First-principles data

A 2D sheet of Hf2ZrS5Te was studied in GGA-PBE, where its unit-cell edge length a equals 3.709 Å, its cell parameter along the b axis equals 19.24 Å, its average distance from each atom to its closest neighbor equals 2.579 Å, its thickness between the outermost atoms equals 3.406 Å and its S–neighbour distance averaged over the 3 closest atoms equals 2.557 Å.

the ordered Mg0.5Cd0.25Zn0.25O(11-20) surface in #156 (slab thickness = 5.0 Å) was studied in HSE, where its calculated band gap equals 3.29 eV.

the pyrite-type nickel disulphide(001) surface in #205 (slab thickness = 8.3 Å) was studied in GGA-PBE, where its near-Fermi-level density of states (DOS, window half-width ≈ 0.2 eV) equals 0.614 states/eV per atom.

Within PET-OMAD-S (machine-learned potential), ordered Sc0.6In0.4N in #12 is found to have a lowest zone-center optical phonon frequency (negative if imaginary) of 130.5 1/cm.

B2 NiMn was studied in GGA-PBEsol, where its near-Fermi-level density of states (DOS, window half-width ≈ 0.2 eV) equals 0.800 states/eV per atom, its spin polarisation in the vicinity of the Fermi level equals -63.22 % and its maximum local spin moment equals 3.323 Bohr magnetons.

Within rVV10, HfZrBr3Cl5 in P1 (remark: doubtful: it includes the strain energy of another functional's geometry) is found to have a formation energy of -1.90 eV/atom.

A (10-10) slab of Ti (titanium) (t ≈ 11 Å, outermost Ti atoms replaced with Al) was studied in GGA-PBE, where its average distance from each atom to its closest neighbor equals 2.637 Å, its thickness between the outermost atoms equals 9.088 Å and its substituent–host NN distance in the slab equals 2.667 Å.

Within GGA-PBEsol, Cd(Mg) (site 2 of 2) in Mg-Al-Sn compound Mg6AlSn in #187 (site fraction 1/18) is found to have a near-Fermi-level density of states (DOS, window half-width ≈ 0.4 eV) of 0.424 states/eV per atom.

Within r²SCAN, neutral v(Sb) (site 4 of 4) in Ga5Al2Sb7 (gallium aluminum antimonide) in #44 (pure-element reservoirs, 28-atom supercell) (remark: doubtful: it includes the strain energy of another functional's geometry) is found to have a defect formation energy of 3.10 eV.

Within MS2, ordered Nb3Al0.5Ga0.5 in #200 is found to have a near-Fermi-level density of states (DOS, window half-width ≈ 0.4 eV) of 1.232 states/eV per atom.

Within GGA-PBEsol, a (001) slab of Zn-Pt compound ZnPt (approximately 7 Å thick) is found to have a vacuum work function of 4.98 eV.

FePt2Ni in P4/mmm was studied in GGA-PBE, where its magnetization M equals 1.07 μB per atom.

A (111) slab of NiSi2 (nickel disilicide) (t ≈ 9 Å, outermost Si atoms replaced with W) was studied in GGA-PBEsol, where its thickness between the outermost atoms equals 7.972 Å and its substituent–host NN distance in the slab equals 2.387 Å.

Within GGA-PBEsol, ordered GaP0.5Sb0.5 in #156 is found to have a formation energy of -0.17 eV/atom.

Within GGA-PBE, Li(Mg) (site 1 of 2) in clinoenstatite-type magnesium metagermanate (x_Li = 25%) is found to have a net μ_spin per cell of 1 Bohr magnetons and a maximum local spin moment of 0.343 Bohr magnetons.

Neutral Se(Ga) (site 2 of 2) in defect chalcopyrite mercury selenogallate in #82 (pure-element reservoirs, 35-atom supercell) was studied in r²SCAN, where its defect formation energy equals 3.60 eV.

K4ZnP2 (potassium zinc phosphide) in #166 was studied in PET-OMat-S (machine-learned potential), where its formation energy equals -0.42 eV/atom.

Within SevenNet-0 (machine-learned potential), the (101) surface of Fe2B in I4/mcm (6.4 Å film) is found to have a surface formation energy of 2.73 J/m^2.

Within PET-OMat-S (machine-learned potential), Cs3NbAl2C3 (cesium niobium aluminum carbide) in #189 is found to have a formation energy of 0.52 eV/atom.

SrLaCuO4 (strontium lanthanum copper oxide) in #107 was studied in GGA-PBEsol, where its near-Fermi-level density of states (DOS, window half-width ≈ 0.4 eV) equals 0.251 states/eV per atom.

rock-salt LiCl in Fm-3m was studied in GGA-PBEsol, where its unit-cell edge length a equals 5.061 Å, its mass density equals 2.172 g/cc, its average distance from each atom to its closest neighbor equals 2.530 Å and its Cl–neighbour distance averaged over the 6 closest atoms equals 2.530 Å. In the lab, it shows a = 5.14 Å (298 K) and a density of 2.05 g/cm³ (initial density of shock specimen).

A (100) slab of CsRbSe (cesium rubidium selenide) in #129 (slab thickness = 5.7 Å) was studied in GGA-PBEsol, where its calculated band gap equals 1.63 eV.

Within GGA-PBE, the KO4I(001) surface in #88 (slab thickness = 6.5 Å) is found to have an E_vac − E_VBM of 7.79 eV.

Within r2SCAN+rVV10, ordered Zr0.5Ti0.5O2 in #119 is found to have a calculated band gap of 2.59 eV. When Zr0.5Ti0.5O2 (alloy, Pbcn) is measured, the band gap is 3.65 eV (diffuse reflectance at room temperature).